## palmierite-type Sr₃V₂O₈, +3% biaxial strain in the (0001) plane
HSE06 hybrid DFT results
calculated smallest direct gap: 5.499 eV
energy relative to the unstrained structure: 9.189 meV per atom
average in-plane stress (σxx + σyy)/2 (tensile > 0): 3.536 GPa
expt.: unstrained Sr3V2O8 (rhombohedral, R-3m): optical gap 3.85 eV (fundamental absorption boundary, optical absorption)

## trigonal RhC₆N₆H₃ [P-31m, #162], -2.4% biaxial strain in the (0001) plane
DFT (PBEsol) results
calculated smallest direct gap: 5.455 eV

## rhombohedral Pb₃HgS₂Se₂ [R3m, #160]
mBEEF results
calculated smallest direct gap: 0.799 eV

## ZrTi2Se6 [P-31m], on the lattice of ZrSn2Se6
HSE06+D3(BJ) results
calculated smallest direct gap: 1.120 eV

## C4Se6 [P21/c]
DFT-LDA results
calculated smallest direct gap: 1.069 eV

## monoclinic PtI₂Br [C2/c, #15]
r2SCAN0 results
calculated smallest direct gap: 1.834 eV

## orthorhombic Sc₂S₂Te [Immm, #71]
TASK results
calculated smallest direct gap: 1.974 eV

## rhombohedral Rb₅LiSbAs [R3m, #160]
HSE06 hybrid DFT results
calculated smallest direct gap: 1.143 eV
directional harmonic mean hole mass ⟨1/mh*⟩⁻¹: 1.279 mₑ

## rhombohedral GeTeF₆ [R-3, #148], at 10 GPa
mTASK results
calculated smallest direct gap: 3.530 eV

## orthorhombic AsN₂F₅ [Immm, #71]
GW (G0W0 from HSE06) results
calculated smallest direct gap: 10.58 eV

## rhombohedral C₄Cl₃CoO₄Si [R3, #146], at 1.5 GPa
HSE06+D3 results
calculated smallest direct gap: 5.366 eV

## triclinic C₉H₅N [P-1, #2], +1.5% biaxial strain in the (001) plane, other dimensions held
rVV10 results
calculated smallest direct gap: 2.890 eV

## cubic Be₄FeSi [F-43m, #216]
BEEF-vdW results
calculated smallest direct gap: 0.807 eV

## triclinic P₂S₇ [P-1, #2]
PBE0 results
calculated smallest direct gap: 3.622 eV

## Y2InGaAl3P7 [Cm]
GW (G0W0 from r2SCAN) results
calculated smallest direct gap: 2.083 eV

## CdIn4P4Se [R3m]
r2SCAN+rVV10 results
calculated smallest direct gap: 0.842 eV

## trigonal ZnHgSSe [P3m1, #156]
evGW@r2SCAN results
calculated smallest direct gap: 1.349 eV

## monoclinic CuInCl₄ [C2/m, #12]
optB88-vdW results
calculated smallest direct gap: 0.466 eV

## monoclinic C₃H₉ClSi [P2₁/m, #11], at 1.5 GPa
DD-RSH-CAM results
calculated smallest direct gap: 9.818 eV

## Ag2CdSiS2Se2 [C2], -0.8% uniaxial strain along [010]
DFT (PBEsol) results
calculated smallest direct gap: 0.710 eV

## monoclinic KAuCl₄ [P2₁/c, #14], +1.6% uniaxial strain along [010]
WC results
calculated smallest direct gap: 1.189 eV

## monoclinic Sr₂TeSeV₄O₁₆ [C2/m, #12], +1.5% uniaxial strain along [100]
ωB97X results
calculated smallest direct gap: 7.346 eV

## wurtzite BeO, -3.6% uniaxial strain along [1-100], other dimensions held
MS1 results
calculated smallest direct gap: 8.726 eV
expt.: unstrained BeO (P63mc): band gap 10.4 eV

## Au2SiSe3 [Cmc21], on the lattice of Ag2SiSe3
HSE06 hybrid DFT results
calculated smallest direct gap: 2.476 eV
directional harmonic mean hole mass ⟨1/mh*⟩⁻¹: 0.860 mₑ

## monoclinic C₄H₃N₃ [Pc, #7], +3% uniaxial strain along [001]
DD-r2SCANH results
calculated smallest direct gap: 7.553 eV

## monoclinic HgCd₃SeTe₃ [Cm, #8]
r2SCAN+D4 results
calculated smallest direct gap: 0.498 eV

## trigonal PbCdSnTe₃ [P3m1, #156], +1.2% biaxial strain in the (0001) plane
HSEsol results
calculated smallest direct gap: 0.850 eV

## Li2V2Se3S [P3m1], on the lattice of Li2Nb2Se3S
DFT-LDA results
remark: doubtful: the gap is so narrow that the bands may be crossed or inverted
calculated smallest direct gap: 0.358 eV

## high-temperature hexagonal BaAl₂O₄
PBE0 results
calculated smallest direct gap: 6.497 eV
expt.: BaAl2O4 (P63): optical gap 6.5 eV (roughly, at 10 K, by ultraviolet excitation spectroscopy, on a powder)

## R-Nb₂O₅, +2.4% uniaxial strain along [001]
HSE06 hybrid DFT results
calculated smallest direct gap: 4.627 eV
energy relative to the unstrained structure: 3.961 meV per atom
axial stress under uniaxial loading (tensile positive): 3.690 GPa
expt.: unstrained Nb2O5 (orthorhombic, Pbam): band gap 3.5 eV

## beta-MoSi₂ [P6₂22, #180], +1.5% uniaxial strain along [0001]
mBJ results
remark: doubtful: the gap is so narrow that the bands may be crossed or inverted
calculated smallest direct gap: 0.646 eV

## triclinic C₄H₅N₃Se [P-1, #2], at 3 GPa
HISS results
calculated smallest direct gap: 4.746 eV